SCAN run on Cs2AgSbCl6 double perovskite (Fm-3m) finished: cell length a = 10.673 Å [experiment: a = 10.713 Å (powder X-ray diffraction)]
G0W0 and the Bethe-Salpeter equation, for the lowest exciton, which may be dark or indirect run on potassium tin sulfide K2Sn2S5 (C2/c, no. 15), on the r2SCAN+rVV10 structure (remark: estimated for the indirect exciton, with the direct one at 2.60 eV) finished: calculated optical (excitonic) gap = 2.41 eV [experiment: band gap = 2.36 eV (monoclinic)]
LAK run on VLaI5O16 (P21/c, no. 14) finished: spin magnetic moment of V = 0.73 μB
r2SCAN0 run on cesium yttrium mercury selenide CsYHgSe3 (Cmcm, no. 63) finished: calculated direct band gap = 3.27 eV [experiment: band gap = 2.54 eV (orthorhombic, single crystal, (001) face, measured on (001) crystal face)]
HSE06+D3 run on cubic SnMg2 (remark: of the electrons alone, at long wavelengths) finished: n = 3.84, refractive index anisotropy (Δn) = 0.000 [experiment: refractive index = 4.2 (at 550 nm, approximate value)]
vdW-DF-cx run on lithium vanadium oxide LiV3O8 (P21/m, no. 11) finished: V/N = 11 Å³ per atom [experiment: volume = 11.48 Å³/atom (diffraction)]
hybrid DFT (HSE06) run on europium fluoride EuF3 (Pnma, no. 62) finished: cell length a = 6.632 Å, unit-cell parameter b = 7.031 Å, cell parameter along the c axis = 4.406 Å [experiment: a = 6.623, b = 7.018, c = 4.396 Å (293 K, X-ray diffraction, on the paper's own axes)]
DFT (PBEsol) run on beryllium iodide BeI2 (I41/acd, no. 142) finished: formation energy from the elements = -0.6 eV per atom [experiment: BeI2 (phase not stated): formation enthalpy = -192.5 kJ/mol, or -0.665 eV/atom (298.15 K)]
PBE0 run on chalcopyrite AgAlS2 (I-42d) finished: cell length a = 5.740 Å, cell parameter along the c axis = 10.378 Å [experiment: a = 5.7 Å (chalcopyrite, 300 K)]
optB88-vdW run on c-Si finished: rigidity modulus μ of the isotropic aggregate = 63.6 GPa, E (polycrystalline average) = 154 GPa, isotropic Poisson's ratio = 0.210, C11 = 153 GPa, C12 = 56.0 GPa, C13 = 56.0 GPa [experiment: shear modulus = 68.1 GPa (Voigt average of single-crystal constants), Young's modulus = 169 GPa (single crystal, bulk crystal), Poisson's ratio = 0.23 (substrate), C11 = 166 GPa (diamond, ultrasonic wave propagation), C12 = 63.9 GPa (diamond, single crystal, pure), C13 = 63.9 GPa (single crystal, literature standard; sample axes, axes 1 and 2 not cube axes)]
DFT (PBE) run on α-InCuSe2 finished: rigidity modulus μ of the isotropic aggregate = 21.6 GPa, E (polycrystalline average) = 57.2 GPa, isotropic Poisson's ratio = 0.321, C11 = 70.4 GPa, C12 = 44.7 GPa, C13 = 44.8 GPa [experiment: shear modulus = 21.81 GPa (polycrystal, 295 K, from pulse-echo speeds of sound), Young's modulus = 68.8 GPa (chalcopyrite, ultrasound), Poisson's ratio = 0.35 (polycrystal, 295 K, from pulse-echo speeds of sound)]
HSEsol run on wurtzite InN (P63mc, no. 186) finished: cell length a = 3.511 Å, cell parameter along the c axis = 5.658 Å [experiment: a = 3.545, c = 5.703 Å (wurtzite, 298 K)]
rVV10 run on hcp Mg (P63/mmc, no. 194) finished: rigidity modulus μ of the isotropic aggregate = 18.3 GPa, E (polycrystalline average) = 47.3 GPa, isotropic Poisson's ratio = 0.289, C11 = 63.2 GPa, C12 = 30.1 GPa, C13 = 20.7 GPa [experiment: shear modulus = 17.3 GPa (A3, 298 K), Young's modulus = 45 GPa (soft), Poisson's ratio = 0.3 (acoustic wave velocities), C11 = 58.5 GPa (single crystal, 298 K, adiabatic), C12 = 26.2 GPa (experimental value quoted from the AIP Handbook), C13 = 21.7 GPa (experimental value quoted from the AIP Handbook)]
r2SCANh run on NbN (Fm-3m) finished: cell length a = 4.398 Å [experiment: a = 4.388 Å (fcc)]
hybrid DFT (HSE06) run on sodium vanadium oxide NaV2O4 (C2/c, no. 15) finished: V/N = 12 Å³ per atom [experiment: volume = 11.58 Å³/atom (293 K, diffraction)]
LAK run on Cd2SnO4 (Pbam) finished: calculated band gap Eg = 1.2 eV